Computed values

At the DFT (PBE) level, VPt2Se4Te2 (C2/m) shows a magnetic moment of 0.18 μ_B/atom.
At the r2SCAN+D3(BJ) level, Bi2Te3-type In2Te3 (R-3m) shows a mean atomic volume of 30.9 Å³/atom. In the lab, In2Te3 (F-43m) shows a volume of 35.18 Å³/atom (diffraction).
At the DFT (PBEsol) level, S6Se2Sn3Ti (Cm) (+1.2% isotropic strain within the (001) plane) shows a calculated band gap of 0.21 eV.
According to PBEsol+D3, BiCs2I6Na (P4/mmm) (P4/mmm site ordering, fraction of unlike pairs = 67%) has a calculated band gap of 0.64 eV.
At the DFT (PBE) level, MgRuAs2 (R3m) shows a calculated density of 4.807 g cm⁻³, a mean nearest-neighbour distance of 2.420 angstrom, a unit-cell parameter a of 4.012 angstrom, a cell parameter along the c axis of 20.46 angstrom and an average distance from the As site to its first coordination shell of 2.477 angstrom.
At the DFT (PBEsol) level, Mo2W (P-3m1) (+3.6% isotropic strain within the (0001) plane) shows an average DOS within approximately ±0.2 eV of the Fermi level of 0.591 states/eV per atom, a ⟨v_F⟩ of 6.954 10⁵ m/s, an E_strained − E_unstrained of 54.14 meV per atom and a mean biaxial stress (tension positive) of 15.44 GPa.
At the DFT (r2SCAN) level, KSe6Te2 (R-3m) shows an enthalpy of formation of -0.04 eV per atom.
According to BLYP, indium sulfide (R-3c) (under biaxial strain of +2.4% in the (0001) plane, other dimensions fixed) has an E_strained − E_unstrained of 12.21 meV per atom and a mean biaxial stress (tension positive) of 3.087 GPa.
According to DFT (PBEsol), manganese sulfide (P6_3/mmc) (external pressure of 2 GPa) has a unit-cell parameter a of 3.163 angstrom, a cell parameter along the c axis of 5.690 angstrom, a calculated density of 5.860 g cm⁻³, a mean nearest-neighbour distance of 2.315 angstrom and a minimum distance from Mn to any other atom of 2.315 angstrom. When MnS (alabandite, Fm-3m) at ambient pressure is measured, the density is 4.0546 g/cm³ (X-ray).
At the DFT (PBE) level, In3GaSb4 (R3m) (+2.25% uniaxial strain along [0001]) shows a unit-cell parameter a of 4.605 angstrom, a cell parameter along the c axis of 92.41 angstrom, a calculated density of 5.290 g cm⁻³, a mean nearest-neighbour distance of 2.823 angstrom, a shortest In–X distance (X in the first shell) of 2.854 angstrom and a longest In–X distance (X = first-shell neighbor) of 2.906 angstrom.
According to r2SCAN+rVV10, L12 Co3W has a Debye temperature (elastic) of 523.7 K.
According to DFT (LDA), HfWO4 (P21) (remark: doubtful: it includes the strain energy of another functional's geometry) has an enthalpy of formation of -2.97 eV per atom.